Computed values

We ran r²SCAN on LiBaP7 (Ama2) and found that its volume per atom is 24.4 Å³ per atom. When Ti4Ni5Ge4 (P-43m) is calculated with PBE, the volume per atom is 14.5 Å³ per atom. We ran r²SCAN on Cs<sub>5</sub>AuSn<sub>4</sub> (P-1) and found that its volume per atom is 49.3 Å³ per atom. When KMnCrBr<sub>6</sub> (Pc) is calculated with r2SCAN+U, the volume per atom is 28.7 Å³ per atom. When LaMn<sub>2</sub>SiC (Cmcm) is calculated with r²SCAN, the volume per atom is 16.0 Å³ per atom. We ran r²SCAN on CsLu<sub>2</sub>BiO<sub>6</sub> (C2/m) and found that its volume per atom is 21.1 Å³ per atom. We ran HSE06 on 4H-BaMnO<sub>3</sub> and found that its volume per atom is 12.6 Å³ per atom. As measured, BaMnO3 (R-3m) has a volume of 12.93 Å³/atom (diffraction). When FeVO<sub>3</sub> (Pna2<sub>1</sub>) is calculated with r²SCAN, the volume per atom is 10.5 Å³ per atom. When BaNdV2O6 (P4/mmm) is calculated with PBE, the volume per atom is 12.0 Å³ per atom. When Rb<sub>3</sub>Rh (Fm-3m) is calculated with r2SCANh, the volume per atom is 36.0 Å³ per atom. We ran r2SCAN+U on FeAsO<sub>4</sub> (Cmmm) and found that its volume per atom is 9.9 Å³ per atom. In the lab, FeAsO4 (P21/c) shows a volume of 12.36 Å³/atom (diffraction). When Ag2Se (I-4m2) is calculated with PBE, the volume per atom is 45.7 Å³ per atom. Experiment gives Ag2Se (P212121) a volume of 19.86 Å³/atom (290 K, diffraction). We ran r²SCAN on Mg<sub>3</sub>Co<sub>5</sub>Ni<sub>4</sub>B<sub>6</sub> (P2) and found that its volume per atom is 9.7 Å³ per atom. When NaAg(NO2)2 (Cm) is calculated with r²SCAN, the volume per atom is 13.3 Å³ per atom. Experimentally, NaAg(NO2)2 (F222) has a volume of 14.32 Å³/atom (diffraction). When sulvanite-type Cu<sub>3</sub>NbS<sub>4</sub> (P-43m) is calculated with PBE, the volume per atom is 21.3 Å³ per atom. As measured, it has a volume of 20.80 Å³/atom (294 K, diffraction). We ran r2SCAN+rVV10 on K2PbO2F2 (I4/mmm) and found that its volume per atom is 16.9 Å³ per atom. We ran r2SCAN+D4 on Al3O3N (Imm2) and found that its volume per atom is 9.0 Å³ per atom. We ran r2SCAN+rVV10 on ordered YSb<sub>0.5</sub>As<sub>0.5</sub> (Fd-3m) and found that its volume per atom is 26.9 Å³ per atom. We ran r²SCAN on NiOsSi (P-62m) and found that its volume per atom is 11.9 Å³ per atom. We ran r²SCAN on TaBO<sub>4</sub> (P4/nbm) and found that its volume per atom is 8.0 Å³ per atom. Experiment gives TaBO4 (I41/amd) a volume of 8.82 Å³/atom (diffraction). We ran r2SCAN+U+rVV10 on NiInCl3 (Pm-3m) and found that its volume per atom is 22.1 Å³ per atom. We ran r2SCAN+U on Na3Cr5O8 (P63/mmc) and found that its volume per atom is 10.5 Å³ per atom. When NaLi<sub>3</sub>Pt<sub>2</sub>Bi<sub>2</sub> (I-42d) is calculated with r²SCAN, the volume per atom is 18.1 Å³ per atom. When NaNiFeO3 (P3m1) is calculated with r²SCAN, the volume per atom is 10.1 Å³ per atom.